Simulation summary

PET-OMAD-S (machine-learned potential) predicts that CaBSiN (P4/nmm) has an average volume per atom of 12.5 Å3/atom.

PET-MAD-S 1.6 (machine-learned potential) predicts that NaBa6Sc (P-6m2, No. 187) has an average volume per atom of 52.0 Å3/atom.

PBE predicts that TaNb3N4 (Pmm2, No. 25) has a B0 of 319 GPa.

HSE06@PBE predicts that Ge2ZrSiO6 (Pmm2, No. 25) has a calculated bandgap energy of 2.75 eV.

PBEsol predicts that La2Co3 (Cmce, No. 64) (uniaxially strained by +2.4% along [001], zero transverse strain) has a calculated bandgap energy of 0.00 eV.

PBEsol gives RuPtAgAl (P-43m, No. 215) (remark: doubtful) a highest spin magnetic moment among all atomic sites of 0.544 μ_B.

MACE-MPA-0 (machine-learned potential) predicts that MnFe3 (P2/m, No. 10) has a lowest Γ-point phonon frequency excluding acoustic modes (imaginary reported as negative) of 114.4 cm⁻¹.

GFN1-xTB (tight binding) gives SnSi7 (P-43m, No. 215) (uniaxial strain ∥ [110]: +0.5%) (remark: without LO-TO splitting) an ω_max(Γ) of 439 cm⁻¹.

GLLB-SC predicts that CuPt-ordered Ga2PAs (R3m) (+1.5% biaxial strain in the (0001) plane) has an electron effective mass m* of 0.07 m_e.

CHGNet 0.3.0 (machine-learned potential) predicts that Sr (P63/mmc) (remark: without LO-TO splitting) has an ω_max(Γ) of 87 cm⁻¹.

PET-OMat-S (machine-learned potential) predicts that a sheet of CuGaSSe has a lowest Γ-point phonon frequency excluding acoustic modes (imaginary reported as negative) of -41.96 cm⁻¹.

PBE predicts that SrPbTi2O6 (I-42m, No. 121) (-0.5% equibiaxial strain in (001)) (remark: doubtful: the result may have an error that comes from the set-up or the analysis) has an electron effective mass m* of 0.65 m_e.

LDA gives ZrTi6PtSi8 (Pm, No. 6) (under 7.5 GPa pressure) an average DOS within approximately ±0.4 eV of the Fermi level of 0.504 states/eV per atom.

TASK gives AlVO4 (I-4m2) a calculated min. direct gap of 1.183 eV.

PBE gives PbZnSeTe (P3m1) a directionally averaged hole effective mass (harmonic mean) of 0.493 m_e.

PET-OMAD-S (machine-learned potential) predicts that orthorhombic PtSi (uniaxial strain ∥ [100]: +2%) has an average volume per atom of 15.0 Å3/atom. Experiment gives unstrained PtSi (Pnma) a volume of 14.95 Å³/atom (diffraction).